DFT results

[DFT-r2SCAN] In2S3 in R-3c: mean atomic volume = 22.3 Å3/atom [expt.: volume = 21.83 Å³/atom (diffraction)]
[r2SCAN+U] monoclinic CuMoO4 (copper molybdate) in P21, No. 4: mean atomic volume = 11.6 Å3/atom [expt.: CuMoO4 (P-1): volume = 12.68 Å³/atom (diffraction)]
[DFT-r2SCAN] monoclinic Cu2HfO5 in C2/m, No. 12: density ρ = 6.81 g/cc, decomposition energy ΔEd (compound minus competing phases) = 277 meV/atom, cohesion energy = 5.08 eV atom⁻¹, Fermi-level density of states = 0.18 per eV per atom
[DFT-r2SCAN] monoclinic MnZr2Se4 in C2/m, No. 12: bulk modulus K = 63 GPa
[DFT-r2SCAN] KCr4O8 in I4/m: density ρ = 4.47 g/cc, decomposition energy ΔEd (compound minus competing phases) = -2 meV/atom, cohesion energy = 5.16 eV atom⁻¹, Fermi-level density of states = 0.24 per eV per atom
[DFT-r2SCAN] orthorhombic RuAl2Ge in Cmcm, No. 63, without spin polarization: mean atomic volume = 15.4 Å3/atom
[DFT-r2SCAN] monoclinic TiTa2AgZnSn2Ge in Cm, No. 8, without spin polarization: enthalpy of formation = -0.16 eV atom⁻¹
[PBEsol+DMFT at 600 K with U = 5.7 eV, J = 0.45 eV and a fixed double counting, paramagnetic] monoclinic Mg2CrTiN4 in C2/m, No. 12, u: 5.7, j: 0.45, double counting: fixed, bands: pbesol, kelvin: 600: energy gap from paramagnetic DMFT = 0.0 eV, correlation-induced mass enhancement calculated with DMFT = 2.06, linear specific-heat coefficient γ (DMFT, per f.u.) = 11.7 mJ/(mol K²), DMFT long-time local moment along one axis in the paramagnetic state, maximum over sites = 1.09 μB, largest DMFT instantaneous on-site magnetic moment (z component) = 2.05 μB
[r2SCAN+U+rVV10] monoclinic AgCoF5 in C2/c, No. 15: mean atomic volume = 13.2 Å3/atom [expt.: volume = 13.41 Å³/atom (293 K, diffraction)]
[DFT-r2SCAN] tetragonal BiGaO3 in P4mm, No. 99: density ρ = 8.46 g/cc, decomposition energy ΔEd (compound minus competing phases) = 35 meV/atom, cohesion energy = 4.40 eV atom⁻¹
[DFT-r2SCAN] triclinic Cu2Al2O5 in P-1, No. 2: mean atomic volume = 9.8 Å3/atom
[DFT-r2SCAN] tetragonal HgCd2 in I4/mmm, No. 139: magnetization M = 0.00 μB/atom